Computed values

[r2SCANh] AsB5P2Sb2 (space group R3m): calculated Eg^dir = 1.897 eV
[HSE06] O4PtSi (space group I41md): cell volume per atom = 9.3 Å³/atom
[DD-r2SCANH] antiperovskite Mg3NSb: calculated Eg^dir = 1.647 eV [experiment: Mg3NSb (Pm-3m): smallest direct gap = 1.3 eV (film, 295 K, optical absorption onset)]
[r2SCAN] GeO8Si2Sn (space group Cmm2): E_form = -2.27 eV atom⁻¹
[PET-OMAD-S+D3(BJ) (machine-learned potential)] HNSr (space group I4mm): bulk elastic modulus = 63 GPa
[HSE06] TiV10Zr (space group C2/m): density of states N(E) averaged over approximately EF ± 0.4 eV = 1.190 states/eV per atom
[PBE0] Mg4Si3GeN8 (space group P1), +2.4% uniaxial strain along [010], other dimensions held: calculated VBM–CBM gap = 5.63 eV
[r2SCAN+D3(BJ)] Cl3Te (space group Cm), at p = 6 GPa: cell volume per atom = 23.7 Å³/atom
[r2SCAN+SOC] GaPd4SnZn2 (space group P4/mmm): density of states N(E) averaged over approximately EF ± 0.2 eV = 0.367 states/eV per atom
[PET-OMAD-S (machine-learned potential)] AlInN4Y2 (space group P3m1) (remark: without LO-TO splitting): highest Γ-point phonon frequency = 737 cm^-1
[vdW-DF2] BaBrHO (space group P63mc): lowest zone-center optical phonon frequency (negative if imaginary) = 16.83 cm^-1
[PBEsol] AlB4Ga3Ta4 (space group Cm) (remark: doubtful: it relaxed to a cell whose proportions differ from the given one's by over 8%): bulk elastic modulus = 202 GPa
[PBEsol] BrF2K (space group P63/mmc): E_form = -1.83 eV atom⁻¹
[SevenNet-0 (machine-learned potential)] Al2Na5 (space group R-3m): bulk elastic modulus = 15 GPa
[PBEsol] AgCl3Li2 (space group Immm): CBM effective mass = 0.41 m₀
[TPSS] RuTi (space group P4/mmm): density of states N(E) averaged over approximately EF ± 0.4 eV = 0.289 states/eV per atom